DFT results

We ran r²SCAN on TiSnBa$_2$O$_6$ (space group Fm$\bar{3}$m, no. 225) (at 5 GPa) and found that its volume per atom is 13.1 Å³ per atom. When Ta$_2$LiNaO$_6$ (space group Amm2, no. 38) is calculated with GGA-PBE, the volume per atom is 12.6 Å³ per atom. When SnGe7 (space group Pmm2) is calculated with LDA, the volume per atom is 23.2 Å³ per atom. We ran GGA-PBEsol on GeS (space group R3m, no. 160) and found that its volume per atom is 19.2 Å³ per atom. As measured, GeS (Pnma) has a volume of 20.48 Å³/atom (diffraction). When ZnCdMg$_2$O$_4$ (space group Pm, no. 6) is calculated with PET-MAD-S 1.6 (machine-learned potential), the volume per atom is 12.8 Å³ per atom. We ran r²SCAN on NdB$_6$ (space group Pm$\bar{3}$m, no. 221) and found that its volume per atom is 10.2 Å³ per atom. When NdB6 (Pm-3m) is measured, the volume is 10.05 Å³/atom (diffraction). We ran LDA on Ag$_5$PS$_4$Cl$_2$ (space group Amm2, no. 38) (biaxially strained by +1.6% in the (010) plane) and found that its volume per atom is 19.9 Å³ per atom. In the lab, unstrained Ag5PS4Cl2 (Amm2) shows a volume of 21.53 Å³/atom (diffraction). We ran PET-OMat-S (machine-learned potential) on Nb$_3$Hf (space group P4/mmm, no. 123) and found that its volume per atom is 19.3 Å³ per atom. We ran r²SCAN on Ni$_4$CoSi$_{10}$ (space group R$\bar{3}$m, no. 166) (under uniaxial strain of -1.5% in the [0001] direction) and found that its volume per atom is 12.7 Å³ per atom. We ran PW91 on MnFeNi2 (space group Pmmm) and found that its volume per atom is 11.5 Å³ per atom. When CuPt-ordered Ga2PAs (space group R3m) is calculated with GGA-PBEsol, the volume per atom is 21.3 Å³ per atom. When ReNb$_2$WS$_8$ (space group Pmm2, no. 25) (biaxially strained by -1% in the (001) plane) is calculated with r2SCAN+D3(BJ), the volume per atom is 18.1 Å³ per atom. When cubic ZrO2 (space group Fm-3m) is calculated with LDA, the volume per atom is 10.6 Å³ per atom. Experimentally, it has a volume of 10.99 Å³/atom (diffraction). When Ru$_6$MoNb (space group P4/mmm, no. 123) is calculated with rev-vdW-DF2, the volume per atom is 14.3 Å³ per atom. We ran PET-OMat-S (machine-learned potential) on RePt9 (space group P-6m2) and found that its volume per atom is 15.6 Å³ per atom. When Ga$_4$P$_3$Sb (space group Amm2, no. 38) is calculated with LDA, the volume per atom is 21.6 Å³ per atom.